Computed values

| crystal | symmetry | experiment | functional | remark | result |
|---|---|---|---|---|---|
| Hf5Zr2N7 | C2/m | - | MACE-MPA-0 (machine-learned potential) | - | modulus of rigidity (Hill average) 128.8 GPa; E<sub>VRH</sub> 332.9 GPa; Poisson's ratio (Hill) 0.293 |
| triclinic palladium platinum aluminum germanide PdPt<sub>3</sub>Al<sub>3</sub>Ge | P1 | - | MACE-MPA-0 (machine-learned potential) | - | modulus of rigidity (Hill average) 49.84 GPa; E<sub>VRH</sub> 135.1 GPa; maximum zone-centre vibrational frequency of the computational cell 282.5 cm⁻¹; excess enthalpy over a mechanical mixture of R3 Pd<sub>4</sub>Al<sub>3</sub>Ge and R3 Pt<sub>4</sub>Al<sub>3</sub>Ge -17.70 meV atom⁻¹; Poisson's ratio (Hill) 0.356; polycrystalline longitudinal sound velocity 4.342 km/s |
| cubic Ag | Fm-3m | shear modulus = 29 GPa (polycrystal, cast block, average over directions, torsion), Young's modulus = 75.8 GPa (fcc, average), C11 = 124 GPa (single crystal, 300 K), C12 = 93 GPa (cubic, single crystal, 298 K, adiabatic), C44 = 46.5 GPa (single crystal, 300 K) | MACE-MPA-0 (machine-learned potential) | - | modulus of rigidity (Hill average) 26.23 GPa; E<sub>VRH</sub> 71.15 GPa; elastic tensor component C<sub>11</sub> 100.3 GPa; elastic tensor component C<sub>12</sub> 73.51 GPa; elastic tensor component C<sub>44</sub> 40.99 GPa |
| trigonal In<sub>2</sub>CS | P3m1 | - | PET-MAD-S 1.6+D3(BJ) (machine-learned potential) | - | modulus of rigidity (Hill average) 31.70 GPa; E<sub>VRH</sub> 83.48 GPa; elastic tensor component C<sub>11</sub> 145.9 GPa; elastic tensor component C<sub>12</sub> 54.73 GPa; elastic tensor component C<sub>13</sub> 36.86 GPa; elastic tensor component C<sub>33</sub> 137.3 GPa |
| orthorhombic Cd<sub>6</sub>S<sub>4</sub>TeSe | C222 | - | MACE-MPA-0 (machine-learned potential) | - | modulus of rigidity (Hill average) 13.99 GPa; E<sub>VRH</sub> 38.02 GPa; maximum zone-centre vibrational frequency of the computational cell 256.8 cm⁻¹; excess enthalpy over a mechanical mixture of I-4m2 Cd<sub>3</sub>S<sub>2</sub>Se and I-4m2 Cd<sub>3</sub>S<sub>2</sub>Te 4.442 meV atom⁻¹; Poisson's ratio (Hill) 0.359; polycrystalline longitudinal sound velocity 3.604 km/s |
| Li2TiMoO6 | R3 | - | PET-MAD-S 1.6+D3(BJ) (machine-learned potential) | - | modulus of rigidity (Hill average) 59.33 GPa; E<sub>VRH</sub> 150.8 GPa; elastic tensor component C<sub>11</sub> 206.4 GPa; elastic tensor component C<sub>12</sub> 55.50 GPa; elastic tensor component C<sub>13</sub> 59.45 GPa; elastic tensor component C<sub>33</sub> 225.0 GPa |
| orthorhombic SnSiO<sub>4</sub> | C222<sub>1</sub> | - | DFT (PBEsol) | - | modulus of rigidity (Hill average) 15.48 GPa; E<sub>VRH</sub> 31.20 GPa; Poisson's ratio (Hill) 0.007; polycrystalline longitudinal sound velocity 2.937 km/s; S-wave velocity of the polycrystalline material 2.069 km/s |
| tetragonal BVS<sub>4</sub> | I-4 | - | DFT (PBEsol) | - | modulus of rigidity (Hill average) 11.52 GPa; E<sub>VRH</sub> 29.75 GPa; elastic tensor component C<sub>11</sub> 33.46 GPa; elastic tensor component C<sub>12</sub> 7.39 GPa; elastic tensor component C<sub>13</sub> 24.48 GPa |
| orthorhombic Na<sub>2</sub>In<sub>3</sub>Sn<sub>3</sub> intermetallic | Pmmm | - | PET-OMat-S (machine-learned potential) | - | modulus of rigidity (Hill average) 13.97 GPa; E<sub>VRH</sub> 36.65 GPa; maximum zone-centre vibrational frequency of the computational cell 163.6 cm⁻¹ |
| hexagonal YGaPb intermetallic | P-62m | - | SevenNet-0 (machine-learned potential) | - | modulus of rigidity (Hill average) 6.26 GPa; E<sub>VRH</sub> 18.09 GPa; elastic tensor component C<sub>11</sub> 62.55 GPa; elastic tensor component C<sub>12</sub> 53.88 GPa; elastic tensor component C<sub>13</sub> 48.52 GPa; elastic tensor component C<sub>33</sub> 69.90 GPa |
| CdHgPCl | R3m | - | PET-MAD-S 1.6+D3(BJ) (machine-learned potential) | - | modulus of rigidity (Hill average) 9.99 GPa; E<sub>VRH</sub> 27.37 GPa; elastic tensor component C<sub>11</sub> 83.89 GPa; elastic tensor component C<sub>12</sub> 49.69 GPa; elastic tensor component C<sub>13</sub> 13.21 GPa; elastic tensor component C<sub>33</sub> 39.01 GPa |
| cubic Al<sub>4</sub>Sb<sub>3</sub>As | P-43m | - | MACE-MPA-0 (machine-learned potential) | - | modulus of rigidity (Hill average) 26.69 GPa; E<sub>VRH</sub> 69.03 GPa; maximum zone-centre vibrational frequency of the computational cell 301.6 cm⁻¹; excess enthalpy over a mechanical mixture of F-43m AlSb and F-43m AlAs 23.81 meV atom⁻¹ |
| tetragonal AgCuIn<sub>4</sub> intermetallic | I422 | - | PET-OMAD-S (machine-learned potential) | - | modulus of rigidity (Hill average) 16.68 GPa; E<sub>VRH</sub> 46.15 GPa; elastic tensor component C<sub>11</sub> 92.01 GPa; elastic tensor component C<sub>12</sub> 49.97 GPa; elastic tensor component C<sub>13</sub> 53.87 GPa; elastic tensor component C<sub>33</sub> 92.02 GPa |
| NbVP2 | Imm2 | - | PET-MAD-S 1.6 (machine-learned potential) | - | modulus of rigidity (Hill average) 112.5 GPa; E<sub>VRH</sub> 277.5 GPa; Poisson's ratio (Hill) 0.233; polycrystalline longitudinal sound velocity 7.447 km/s; S-wave velocity of the polycrystalline material 4.392 km/s; θ<sub>D</sub> from elastic constants 592.2 K |
| diamond cubic Si | - | shear modulus = 66.5 GPa, Young's modulus = 160 GPa (300 K, nominal value), C11 = 165.7 GPa (single crystal, 298 K, adiabatic), C12 = 64.98 GPa, C44 = 80.36 GPa, Poisson's ratio = 0.28 (298 K) | SevenNet-l3i5 (machine-learned potential) | - | modulus of rigidity (Hill average) 48.13 GPa; E<sub>VRH</sub> 123.0 GPa; elastic tensor component C<sub>11</sub> 141.9 GPa; elastic tensor component C<sub>12</sub> 67.77 GPa; elastic tensor component C<sub>44</sub> 57.34 GPa; Poisson's ratio (Hill) 0.278 |
| rhombohedral Sn<sub>2</sub>Ge<sub>3</sub>Si<sub>3</sub> | R3m | - | GFN1-xTB (tight binding) | - | modulus of rigidity (Hill average) 28.06 GPa; E<sub>VRH</sub> 74.00 GPa; elastic tensor component C<sub>11</sub> 105.9 GPa; elastic tensor component C<sub>12</sub> 46.51 GPa; elastic tensor component C<sub>13</sub> 45.83 GPa; elastic tensor component C<sub>33</sub> 125.5 GPa |
| TaNbP4 | Cm | - | PET-OMat-S (machine-learned potential) | - | modulus of rigidity (Hill average) 88.57 GPa; E<sub>VRH</sub> 219.1 GPa; Poisson's ratio (Hill) 0.237; polycrystalline longitudinal sound velocity 6.151 km/s; S-wave velocity of the polycrystalline material 3.611 km/s; θ<sub>D</sub> from elastic constants 470.9 K |
| CuGaI4 | C2/m | - | DFT-LDA | doubtful | modulus of rigidity (Hill average) 11.16 GPa; E<sub>VRH</sub> 28.82 GPa; Poisson's ratio (Hill) 0.291 |
| rhombohedral Mg<sub>6</sub>Sb<sub>3</sub>As | R-3m | - | PET-OMat-S (machine-learned potential) | - | modulus of rigidity (Hill average) 21.25 GPa; E<sub>VRH</sub> 54.05 GPa; elastic tensor component C<sub>11</sub> 66.55 GPa; elastic tensor component C<sub>12</sub> 26.22 GPa; elastic tensor component C<sub>13</sub> 21.67 GPa; elastic tensor component C<sub>33</sub> 84.06 GPa |
| Pd6SiGe2 | P-6 | - | PET-OMat-S (machine-learned potential) | - | modulus of rigidity (Hill average) 31.15 GPa; E<sub>VRH</sub> 87.17 GPa; maximum zone-centre vibrational frequency of the computational cell 293.6 cm⁻¹; excess enthalpy over a mechanical mixture of P31m Pd<sub>2</sub>Ge and P31m Pd<sub>2</sub>Si 7.091 meV atom⁻¹ |
| rock salt NaH | - | - | PET-OMAD-S (machine-learned potential) | - | modulus of rigidity (Hill average) 18.23 GPa; E<sub>VRH</sub> 42.99 GPa; elastic tensor component C<sub>11</sub> 45.46 GPa; elastic tensor component C<sub>12</sub> 10.75 GPa; elastic tensor component C<sub>44</sub> 18.84 GPa; Poisson's ratio (Hill) 0.179 |
| orthorhombic Ga<sub>4</sub>Ta<sub>2</sub>ScYAs<sub>4</sub> | C222 | - | PET-MAD-S 1.6 (machine-learned potential) | - | modulus of rigidity (Hill average) 74.54 GPa; E<sub>VRH</sub> 182.6 GPa; maximum zone-centre vibrational frequency of the computational cell 307.3 cm⁻¹; excess enthalpy over a mechanical mixture of F222 ScTaGa<sub>2</sub>As<sub>2</sub> and F222 YTaGa<sub>2</sub>As<sub>2</sub> 1.637 meV atom⁻¹ |
| Na2LiTlTe3 | P4/mmm | - | DFT (PBEsol) | - | modulus of rigidity (Hill average) 7.00 GPa; E<sub>VRH</sub> 19.37 GPa; maximum zone-centre vibrational frequency of the computational cell 202.7 cm⁻¹ |
| orthorhombic iridium nickel silicide IrNiSi<sub>2</sub> | Pmc2<sub>1</sub> | - | MACE-MPA-0 (machine-learned potential) | - | modulus of rigidity (Hill average) 75.61 GPa; E<sub>VRH</sub> 198.7 GPa; Poisson's ratio (Hill) 0.314; polycrystalline longitudinal sound velocity 5.395 km/s; S-wave velocity of the polycrystalline material 2.809 km/s; θ<sub>D</sub> from elastic constants 395.0 K |
| hexagonal Co<sub>4</sub>CuAg<sub>3</sub> intermetallic | P-6m2 | - | PET-OMat-S (machine-learned potential) | - | modulus of rigidity (Hill average) 45.39 GPa; E<sub>VRH</sub> 121.9 GPa; elastic tensor component C<sub>11</sub> 204.9 GPa; elastic tensor component C<sub>12</sub> 114.0 GPa; elastic tensor component C<sub>13</sub> 78.48 GPa; elastic tensor component C<sub>33</sub> 214.2 GPa |
| trigonal hafnium titanium vanadium nitride HfTi<sub>4</sub>VN<sub>6</sub> | P3m1 | - | PET-MAD-S 1.6 (machine-learned potential) | - | modulus of rigidity (Hill average) 149.1 GPa; E<sub>VRH</sub> 374.1 GPa; elastic tensor component C<sub>11</sub> 434.4 GPa; elastic tensor component C<sub>12</sub> 140.7 GPa; elastic tensor component C<sub>13</sub> 180.8 GPa; elastic tensor component C<sub>33</sub> 412.7 GPa |
| monoclinic zirconium titanium sulfide ZrTiS<sub>6</sub> | Pm | - | PET-MAD-S 1.6+D3(BJ) (machine-learned potential) | - | modulus of rigidity (Hill average) 25.66 GPa; E<sub>VRH</sub> 63.28 GPa; excess enthalpy over a mechanical mixture of P21/m TiS<sub>3</sub> and P21/m ZrS<sub>3</sub> 16.94 meV atom⁻¹; Poisson's ratio (Hill) 0.233 |
| triclinic SnHfSe<sub>2</sub>S<sub>2</sub> | P1 | - | MACE-MPA-0 (machine-learned potential) | - | modulus of rigidity (Hill average) 18.22 GPa; E<sub>VRH</sub> 48.65 GPa; maximum zone-centre vibrational frequency of the computational cell 305.1 cm⁻¹; excess enthalpy over a mechanical mixture of Pc HfSnS<sub>4</sub> and Pc HfSnSe<sub>4</sub> 0.751 meV atom⁻¹; Poisson's ratio (Hill) 0.335; polycrystalline longitudinal sound velocity 3.390 km/s |
| anatase TiO2 | I41/amd | TiO2 (phase not stated): Young's modulus = 290 GPa (ceramic); TiO2 (rutile, P42/mnm): shear modulus = 113.1 GPa | r2SCAN meta-GGA | - | modulus of rigidity (Hill average) 61.99 GPa; E<sub>VRH</sub> 168.5 GPa; elastic tensor component C<sub>11</sub> 364.9 GPa; elastic tensor component C<sub>12</sub> 158.5 GPa; elastic tensor component C<sub>13</sub> 153.4 GPa; elastic tensor component C<sub>33</sub> 210.6 GPa |
| triclinic potassium titanium lead oxide K<sub>8</sub>TiPbO<sub>8</sub> | P1 | - | MACE-MPA-0 (machine-learned potential) | - | modulus of rigidity (Hill average) 14.13 GPa; E<sub>VRH</sub> 37.23 GPa; maximum zone-centre vibrational frequency of the computational cell 665.3 cm⁻¹; excess enthalpy over a mechanical mixture of P-1 K<sub>4</sub>PbO<sub>4</sub> and P-1 K<sub>4</sub>TiO<sub>4</sub> 3.065 meV atom⁻¹; Poisson's ratio (Hill) 0.317; polycrystalline longitudinal sound velocity 4.130 km/s |
| monoclinic Hf<sub>5</sub>C<sub>2</sub>N<sub>3</sub> | C2/m | - | PET-OMat-S (machine-learned potential) | - | modulus of rigidity (Hill average) 161.3 GPa; E<sub>VRH</sub> 397.2 GPa |
| rhombohedral Sn<sub>3</sub>Mg<sub>4</sub>SiN<sub>8</sub> | R3m | - | DFT (PBE) | doubtful | modulus of rigidity (Hill average) 57.88 GPa; E<sub>VRH</sub> 149.6 GPa; elastic tensor component C<sub>11</sub> 225.0 GPa; elastic tensor component C<sub>12</sub> 86.03 GPa; elastic tensor component C<sub>13</sub> 56.47 GPa; elastic tensor component C<sub>33</sub> 231.8 GPa |